Computed values

crystal, space group, case, expt., functional, result
inverse perovskite Sr3GeO, "Pnma, no. 62", -, -, r2SCAN with independent particles and HSE06's gap, spread of the absorption onset energy E_onset between polarisations 0.06 eV; ion-clamped dielectric constant within the independent-particle approximation (IPA) 11.14; maximum theoretical power conversion efficiency (PCE) of a solar absorber layer 500 nm thick 24.0 %; absorption coefficient at 589 nm 26.38 per μm
rhombohedral Cd1 Ga9 Sb9 Se1, "R3m, no. 160", -, -, r2SCAN with independent particles and HSE06's gap, spread of the absorption onset energy E_onset between polarisations 0.08 eV; ion-clamped dielectric constant within the independent-particle approximation (IPA) 12.50; maximum theoretical power conversion efficiency (PCE) of a solar absorber layer 500 nm thick 21.6 %; absorption coefficient at 589 nm 11.98 per μm
tetragonal ordered Cd0.5Zn0.5GeP2, "I-4, no. 82", "gap: HSE06, wavelength: 589, thickness: 500", -, r2SCAN+rVV10 with independent particles and HSE06's gap, spread of the absorption onset energy E_onset between polarisations 0.07 eV; absorption coefficient at 589 nm 1.65 per μm; maximum theoretical power conversion efficiency (PCE) of a solar absorber layer 500 nm thick 19.5 %; ion-clamped dielectric constant within the independent-particle approximation (IPA) 10.00
cubic spinel zinc gallate, -, "gap: HSE06, wavelength: 589, thickness: 500", "electronic permittivity = 3.78 (single crystal, infrared ellipsometry)", r2SCAN with independent particles and HSE06's gap, spread of the absorption onset energy E_onset between polarisations 0.00 eV; absorption coefficient at 589 nm 0.00 per μm; maximum theoretical power conversion efficiency (PCE) of a solar absorber layer 500 nm thick 0.0 %; ion-clamped dielectric constant within the independent-particle approximation (IPA) 3.51; ν_d 45.7
α-manganese molybdate, -, "gap: own, wavelength: 589, thickness: 100", -, r2SCAN+U with independent particles and r2SCAN+U's gap, spread of the absorption onset energy E_onset between polarisations 0.22 eV; absorption coefficient at 589 nm 0.00 per μm; maximum theoretical power conversion efficiency (PCE) of a solar absorber layer 100 nm thick 5.3 %; ion-clamped dielectric constant within the independent-particle approximation (IPA) 4.63
Zn3In2O6, P1, -, -, r2SCAN with independent particles and HSE06's gap, spread of the absorption onset energy E_onset between polarisations 0.25 eV; ion-clamped dielectric constant within the independent-particle approximation (IPA) 3.87; maximum theoretical power conversion efficiency (PCE) of a solar absorber layer 500 nm thick 11.9 %; absorption coefficient at 589 nm 0.00 per μm
Ba2YInTe5, Cmc21, "gap: HSE06, wavelength: 750, thickness: 500", -, r2SCAN with independent particles and HSE06's gap, spread of the absorption onset energy E_onset between polarisations 0.01 eV; absorption coefficient at 750 nm 1.78 per μm; maximum theoretical power conversion efficiency (PCE) of a solar absorber layer 500 nm thick 28.1 %; ion-clamped dielectric constant within the independent-particle approximation (IPA) 7.29
trigonal Bi2Ge2Te5, -, "gap: HSE06, wavelength: 193, thickness: 500", -, r2SCAN+D4 with independent particles and HSE06's gap, spread of the absorption onset energy E_onset between polarisations 0.09 eV; absorption coefficient at 193 nm 69.43 per μm; maximum theoretical power conversion efficiency (PCE) of a solar absorber layer 500 nm thick 29.6 %; ion-clamped dielectric constant within the independent-particle approximation (IPA) 31.92
triclinic Br2 Cl3 Mo1, "P-1, no. 2", -, -, r2SCAN+U+rVV10 with independent particles and r2SCAN+U+rVV10's gap, spread of the absorption onset energy E_onset between polarisations 0.14 eV; ion-clamped dielectric constant within the independent-particle approximation (IPA) 8.91
InAlTe3, Cc, -, -, r2SCAN with independent particles and HSE06's gap, spread of the absorption onset energy E_onset between polarisations 0.28 eV; ion-clamped dielectric constant within the independent-particle approximation (IPA) 7.88; maximum theoretical power conversion efficiency (PCE) of a solar absorber layer 500 nm thick 20.3 %; absorption coefficient at 589 nm 4.63 per μm
orthorhombic Cu1 Ge1 P1 S1, "Pca2_1, no. 29", -, -, r2SCAN+rVV10 with independent particles and HSE06's gap, spread of the absorption onset energy E_onset between polarisations 0.23 eV; ion-clamped dielectric constant within the independent-particle approximation (IPA) 10.38; maximum theoretical power conversion efficiency (PCE) of a solar absorber layer 500 nm thick 17.2 %; absorption coefficient at 589 nm 5.28 per μm
cubic ordered Mg0.75Hg0.25Te, "P-43m, no. 215", -, -, r2SCAN with independent particles and G0W0's gap, spread of the absorption onset energy E_onset between polarisations 0.00 eV; ion-clamped dielectric constant within the independent-particle approximation (IPA) 5.71; maximum theoretical power conversion efficiency (PCE) of a solar absorber layer 30 nm thick 4.06 %; absorption coefficient at 589 nm 0.00 per μm
trigonal Al1 Ge1 O3, "P-31m, no. 162", "gap: HSE06, wavelength: 171, thickness: 500", -, r2SCAN with independent particles and HSE06's gap, spread of the absorption onset energy E_onset between polarisations 0.81 eV; absorption coefficient at 171 nm 45.33 per μm; maximum theoretical power conversion efficiency (PCE) of a solar absorber layer 500 nm thick 0.0 %; ion-clamped dielectric constant within the independent-particle approximation (IPA) 3.18; ν_d 42.5
monoclinic barium dititanate, "C2, no. 5", "gap: HSE06, wavelength: 589, thickness: 500", -, r2SCAN+rVV10 with independent particles and HSE06's gap, spread of the absorption onset energy E_onset between polarisations 0.15 eV; absorption coefficient at 589 nm 0.00 per μm; maximum theoretical power conversion efficiency (PCE) of a solar absorber layer 500 nm thick 0.0 %; ion-clamped dielectric constant within the independent-particle approximation (IPA) 4.69; ν_d 25.2
monoclinic Ag2 Ge1 Hg1 S3 Te1, "Cm, no. 8", "gap: own, wavelength: 2000, thickness: 500", -, r2SCAN with independent particles and r2SCANh's gap, spread of the absorption onset energy E_onset between polarisations 0.46 eV; absorption coefficient at 2000 nm 0.00 per μm; maximum theoretical power conversion efficiency (PCE) of a solar absorber layer 500 nm thick 22.3 %; ion-clamped dielectric constant within the independent-particle approximation (IPA) 8.08
SbTeI, C2/m, -, -, r2SCAN with independent particles and HSE06's gap, spread of the absorption onset energy E_onset between polarisations 0.23 eV; ion-clamped dielectric constant within the independent-particle approximation (IPA) 12.11; maximum theoretical power conversion efficiency (PCE) of a solar absorber layer 500 nm thick 20.6 %; absorption coefficient at 589 nm 12.42 per μm
orthorhombic indium molybdate, -, "gap: HSE06, wavelength: 589, thickness: 500", -, r2SCAN with independent particles and HSE06's gap, spread of the absorption onset energy E_onset between polarisations 0.02 eV; absorption coefficient at 589 nm 0.00 per μm; maximum theoretical power conversion efficiency (PCE) of a solar absorber layer 500 nm thick 0.0 %; ion-clamped dielectric constant within the independent-particle approximation (IPA) 3.20; ν_d 31.2
rhombohedral Al1 Cd1 S1 Sb1, "R3m, no. 160", -, -, r2SCAN with independent particles and G0W0's gap, spread of the absorption onset energy E_onset between polarisations 0.46 eV; ion-clamped dielectric constant within the independent-particle approximation (IPA) 7.04; maximum theoretical power conversion efficiency (PCE) of a solar absorber layer 30 nm thick 2.23 %; absorption coefficient at 589 nm 0.60 per μm
6H-Ba4Ta2O9, "P6_3/m, no. 176", "gap: own, wavelength: 589, thickness: 500", -, r2SCAN with independent particles and r2SCANh's gap, spread of the absorption onset energy E_onset between polarisations 0.25 eV; absorption coefficient at 589 nm 0.00 per μm; maximum theoretical power conversion efficiency (PCE) of a solar absorber layer 500 nm thick 0.0 %; ion-clamped dielectric constant within the independent-particle approximation (IPA) 3.67; ν_d 37.9
La2Fe2S5, Cmc21, "gap: own, wavelength: 589, thickness: 500", -, r2SCAN with independent particles and r2SCAN's gap, spread of the absorption onset energy E_onset between polarisations 0.31 eV; absorption coefficient at 589 nm 12.85 per μm; maximum theoretical power conversion efficiency (PCE) of a solar absorber layer 500 nm thick 15.8 %; ion-clamped dielectric constant within the independent-particle approximation (IPA) 12.84
orthorhombic As3 Ga3 In2 S3, "Pmm2, no. 25", "gap: own, wavelength: 589, thickness: 500", -, r2SCAN+rVV10 with independent particles and r2SCAN+rVV10's gap, spread of the absorption onset energy E_onset between polarisations 0.38 eV; absorption coefficient at 589 nm 4.98 per μm; maximum theoretical power conversion efficiency (PCE) of a solar absorber layer 500 nm thick 26.2 %; ion-clamped dielectric constant within the independent-particle approximation (IPA) 8.45
orthorhombic SiAs2, Pbam, -, -, r2SCAN+D4 with independent particles and HSE06's gap, spread of the absorption onset energy E_onset between polarisations 0.51 eV; maximum theoretical power conversion efficiency (PCE) of a solar absorber layer 500 nm thick 21.3 %; ion-clamped dielectric constant within the independent-particle approximation (IPA) 10.43; absorption coefficient at 589 nm 2.55 per μm
triclinic Cu3 O18 Se6 Tl2, "P-1, no. 2", -, -, r2SCAN+U with independent particles and r2SCAN+U's gap, spread of the absorption onset energy E_onset between polarisations 0.18 eV; ion-clamped dielectric constant within the independent-particle approximation (IPA) 4.42; absorption coefficient at 589 nm 0.00 per μm; maximum theoretical power conversion efficiency (PCE) of a solar absorber layer 50 nm thick 8.2 %
Ba2Sn3O8, P21/m, "gap: HSE06, wavelength: 589, thickness: 500", -, r2SCAN with independent particles and HSE06's gap, spread of the absorption onset energy E_onset between polarisations 0.39 eV; absorption coefficient at 589 nm 0.00 per μm; maximum theoretical power conversion efficiency (PCE) of a solar absorber layer 500 nm thick 0.1 %; ion-clamped dielectric constant within the independent-particle approximation (IPA) 3.22; ν_d 30.4